Calculated properties

| Crystal | Symmetry | System | lab value | Theory | Remark | Result |
|---|---|---|---|---|---|---|
| V3As2Se3 | P31m, no. 157 | - | - | PBEsol | - | a-axis length 7.016 Å; length of lattice vector c 3.205 Å |
| CrB-type ZrSi (0 0 1) | - | film thickness 13.1 Å | - | LDA | - | near-Fermi-level density of states (DOS, window half-width ≈ 0.2 eV) 0.351 states/eV per atom |
| TiSnS4 | P2/m, no. 10 | - | - | RPBE | - | near-Fermi-level density of states (DOS, window half-width ≈ 0.2 eV) 0.154 states/eV per atom |
| scheelite-type PbWO4 (0 0 1) | I41/a, no. 88 | film thickness 11.9 Å | - | PBE | - | electron affinity (EA) 3.92 eV |
| CoFe (0 1 0) | Cmme, no. 67 | film thickness 7.9 Å | - | r2SCAN | - | net magnetic moment μ 2.31 μB per atom |
| NaCdSb (0 1 0) | Pnma, no. 62 | film thickness 4.7 Å | - | r2SCAN | - | ⟨dNN⟩ 2.895 Å; film thickness (nucleus to nucleus) 2.446 Å; minimum interatomic distance 2.811 Å |
| ZrSiC2 (11-20) | P3m1, no. 156 | film thickness 6.6 Å | - | PBE | doubtful: the cells may differ in a second way, such as a distortion that only some of them made, so their differences needn't come from the stated change | electron affinity (EA) 3.00 eV |
| AgGaTe2 | I-42d, no. 122 | Pb replacing Ag (Pb_{Ag}), 1/8 substitution | - | PBE | - | calculated energy separation between the highest filled and lowest empty states 0.000 eV |
| Ga5P2As3 (1 0 0) | Imm2, no. 44 | film thickness 5.9 Å | bulk GaAs0.6P0.4 (alloy, F-43m): band gap = 1.91 eV (300 K) | HSE06@PBE | - | calculated energy band gap 0.94 eV |
| W2MoSi6 (1 0 0) | C2/m, no. 12 | film thickness 11.8 Å | - | revPBE | - | near-Fermi-level density of states (DOS, window half-width ≈ 0.2 eV) 0.348 states/eV per atom |
| TiSiC2 | P3m1 | neutral O interstitial, 36-atom cell, from the pure elements | - | MACE-MPA-0 (machine-learned potential) | - | energy of formation -1.47 eV |
| CdZnC4N4S4 | I-4, no. 82 | neutral N-on-S antisite (N_{S}), 28-atom supercell, elemental reference states | - | PBE | doubtful: it includes the strain energy of another functional's geometry | energy of formation 1.85 eV |